When Na4MnIn3Se8 (R-3m, No. 166) is calculated with r2SCAN, the mean atomic volume is 23.5 Å³/atom.
We ran r2SCAN on La3NiIr2Sn3 (P-62m) and found that its mean atomic volume is 22.7 Å³/atom.
We ran r2SCAN+U on NiCr2PaO8 (I-4m2, No. 119) and found that its mean atomic volume is 12.5 Å³/atom.
We ran r2SCAN on RbY(SeO4)2 (P-3, No. 147) and found that its mean atomic volume is 17.8 Å³/atom.
When Ti2Ru5B4 (Pbam, No. 55) is calculated with r2SCAN, the mean atomic volume is 11.1 Å³/atom.
When ScRhAl2 (Pnma, No. 62) is calculated with r2SCAN, the mean atomic volume is 17.0 Å³/atom.
We ran r2SCAN+U on Na2TiV2O6 (C2/m, No. 12) and found that its mean atomic volume is 11.4 Å³/atom.
We ran r2SCAN on Mg4Pt3Ag (R-3m, No. 166) and found that its mean atomic volume is 16.0 Å³/atom.
When Ba4PdPt (C2/c, No. 15) is calculated with r2SCAN+rVV10, the mean atomic volume is 43.8 Å³/atom.
When ErCo3B2 (P6/mmm) is calculated with r2SCAN, the mean atomic volume is 10.6 Å³/atom. In experiments on it, the volume is 10.94 Å³/atom (diffraction).
When TmHfF7 (P2_1, No. 4) is calculated with r2SCAN, the mean atomic volume is 14.8 Å³/atom.
We ran r2SCAN on TiTaVIr (F-43m, No. 216) and found that its mean atomic volume is 15.3 Å³/atom.